Simulation summary

Q: What does HSE06 give for calcium silicofluoride [Fm-3m]?
A: The calculated band gap is 9.72 eV.

Q: What does r²SCAN+rVV10 give for cobalt ditelluride [P-3m1]?
A: The calculated band gap is 0.00 eV.
When CoTe2 (Pnnm) is measured, the band gap is 0 eV (a metal, no gap).

Q: What does r²SCAN+rVV10 give for molybdenum(IV) selenide [C2/m]?
A: The calculated band gap is 0.00 eV.
In experiments on MoSe2 (P63/mmc), the band gap is 1.11 eV.

Task: estimate the r2SCAN result for Cu2Th9P2O16 [R-3m].
Answer: calculated band gap 1.07 eV

Q: What does HSE06 give for Li2BaS2 [I4/mmm]?
A: The calculated band gap is 2.93 eV.

Task: estimate the PBE result for SrW2P2 [P-6m2].
Answer: calculated band gap 0.00 eV

Q: What does HSE06 give for Rb2GeS3 [C2/m]?
A: The calculated band gap is 3.41 eV.

Task: estimate the HSE06 result for RbIBr2 [C2/m].
Answer: calculated band gap 2.72 eV

Task: estimate the HSE06 result for potassium tricyanomethide [Pmmn].
Answer: calculated band gap 5.07 eV

Task: estimate the HSE06 result for CaInBrCl2 [Cmcm].
Answer: calculated band gap 3.98 eV

Task: estimate the G0W0 with spin-orbit coupling result for calcium carbodiimide [R-3m].
Answer: calculated band gap 5.96 eV

Q: What does r2SCAN give for La3Pt4 [I-43d] (NM calculation)?
A: The calculated band gap is 0.00 eV.
In the lab, La3Pt4 (R-3) shows a band gap of 0 eV (a metal, no gap).

Task: estimate the HSE06 result for CaB6N6H2 [P3].
Answer: calculated band gap 3.04 eV

Task: estimate the DD-r²SCANH with spin-orbit coupling result for CsScW2O8 [P-3m1].
Answer: calculated band gap 7.78 eV

Q: What does DD-RSH-CAM with spin-orbit coupling give for defect chalcopyrite mercury gallium sulfide?
A: The calculated band gap is 3.12 eV.
As measured, HgGa2S4 (I-4) has a band gap of 2.84 eV (single crystal, photoelectric measurements).

Q: What does HSE06 give for Ba4Ta2WO12 [R-3m]?
A: The calculated band gap is 3.96 eV.

Q: What does HSE06 give for Li2LaSiN3 [C2/m]?
A: The calculated band gap is 2.39 eV.

Task: estimate the HSE06 result for AlSn2TaO6 [P-31c].
Answer: calculated band gap 3.46 eV

Task: estimate the r2SCAN result for palladium cobalt oxide [P63/mmc].
Answer: calculated band gap 0.00 eV
In the lab, CoPdO2 (delafossite, R-3m) shows a band gap of 0 eV (metallic, no gap).

Task: estimate the r²SCAN+rVV10 result for Cs3PtGe4 [Pmmn].
Answer: calculated band gap 0.00 eV

Q: What does HSE06 give for GaBH4 [R3m]?
A: The calculated band gap is 3.52 eV.

Q: What does r²SCAN+rVV10 give for NaRaP [P63/mmc]?
A: The calculated band gap is 1.18 eV.

Task: estimate the r2SCAN result for Na4ZnUO6 [P3112].
Answer: calculated band gap 2.33 eV

Task: estimate the r²SCAN+rVV10 result for Pb3InSe3Cl [R3m].
Answer: calculated band gap 0.43 eV

Q: What does HSE06 with spin-orbit coupling give for YAgCdP2 [P3m1]?
A: The calculated band gap is 1.12 eV.

Task: estimate the G0W0 with spin-orbit coupling result for CsSnICl2 [P4/mbm].
Answer: calculated band gap 1.48 eV

Task: estimate the G0W0 with spin-orbit coupling result for RbBr3 [Cmc21].
Answer: calculated band gap 4.46 eV

Task: estimate the r²SCAN+rVV10 result for digallium trisulfide [C2/m].
Answer: calculated band gap 1.08 eV
When Ga2S3 (Cc) is measured, the band gap is 3.2 eV.

Q: What does HSE06 give for Y2Ti3WO12 [P21/c]?
A: The calculated band gap is 4.27 eV.

Q: What does r2SCAN give for PaAu2Cd [Fm-3m]?
A: The calculated band gap is 0.00 eV.

Task: estimate the r2SCAN result for Rb2ZnTiO4 [C2221].
Answer: calculated band gap 4.18 eV

Q: What does r²SCAN+rVV10 give for pyrite-type palladium diarsenide?
A: The calculated band gap is 0.00 eV.